Computed values

Q: What does HSE06+D3 give for C<sub>12</sub>H<sub>12</sub>N<sub>2</sub>Se<sub>2</sub> (P-1)?
A: The density is 1.863 g/cm³, the mean distance to the nearest neighbour is 1.200 Å, the lattice constant a is 6.717 Å, the lattice constant b is 7.534 Å, the lattice constant c is 7.507 Å and the mean distance from the Se site to its first shell of neighbours is 1.908 Å.

Task: estimate the MS-PBEl result for BeHgSn<sub>2</sub>As<sub>4</sub> (I-4) (remark: doubtful: it includes the strain energy of another functional's geometry).
Answer: formation energy -0.10 eV/atom

Task: estimate the LDA result for Zr<sub>2</sub>SnTiTe<sub>8</sub> (C2/m).
Answer: density of states within about 0.4 eV of the Fermi level 0.476 states/eV per atom

Task: estimate the r2SCAN+rVV10 result for SbAlI<sub>6</sub> (C2/m) (remark: doubtful: it includes the strain energy of another functional's geometry).
Answer: formation energy -0.83 eV/atom

Task: estimate the r2SCAN result for HgSe (P6<sub>3</sub>/mmc).
Answer: mean Fermi velocity 1.913 10⁵ m/s

Q: What does HSE06 give for HfTi2Cr2N5 (R3m) (+2.4% biaxial strain in the (0001) plane)?
A: The volume is 10.0 Å³/atom.

Task: estimate the r2SCAN result for Ni<sub>2</sub>In<sub>3</sub> (P-3m1) (+2.4% uniaxial strain along [0001], other dimensions held).
Answer: mean distance to the nearest neighbour 2.660 Å, shortest distance from In to its first shell of neighbours 2.643 Å and longest distance from In to its first shell of neighbours 3.171 Å

Task: estimate the HSE06 result for CaPb<sub>3</sub>Ge<sub>2</sub>O<sub>8</sub> (C2) (+1% uniaxial strain along [010]).
Answer: lattice constant a 6.963 Å, lattice constant b 9.942 Å, lattice constant c 6.950 Å, density 7.098 g/cm³, mean distance to the nearest neighbour 1.934 Å and shortest distance from Ca to its first shell of neighbours 2.369 Å

Task: estimate the PBEsol result for Ir<sub>5</sub>Pd (P-3m1).
Answer: volume 14.1 Å³/atom

Task: estimate the PBEsol result for BeAs<sub>2</sub> (C2/c) (+1.6% biaxial strain in the (001) plane).
Answer: volume 19.1 Å³/atom

Task: estimate the LDA result for CCl<sub>4</sub> (I-42m).
Answer: volume 21.2 Å³/atom

Task: estimate the LDA result for Pd4CuIn5 (P3m1) (+2% biaxial strain in the (0001) plane).
Answer: density of states within about 0.2 eV of the Fermi level 0.435 states/eV per atom

Task: estimate the SCAN result for Sn<sub>3</sub>Ge<sub>7</sub>Si<sub>2</sub> (Cm) (+2% biaxial strain in the (010) plane).
Answer: density of states within about 0.4 eV of the Fermi level 0.143 states/eV per atom

Task: estimate the rVV10 result for C<sub>2</sub>H<sub>5</sub>NO<sub>2</sub> (P3<sub>1</sub>) (at 4 GPa).
Answer: volume 7.0 Å³/atom
Experiment gives C2H5NO2 (P32) at ambient pressure a volume of 7.79 Å³/atom (173 K, diffraction).

Task: estimate the PBEsol+D3 result for α-As2Te3 (C2/m) (+3% uniaxial strain along [001]) (remark: doubtful).
Answer: hole mass (harmonic mean over directions) 0.459 m_e
As measured, unstrained As2Te3 (C2/m) has a hole mass of 0.5 m_e.

Q: What does r2SCAN give for PbGe<sub>4</sub> (R-3m)?
A: The density of states within about 0.2 eV of the Fermi level is 0.292 states/eV per atom.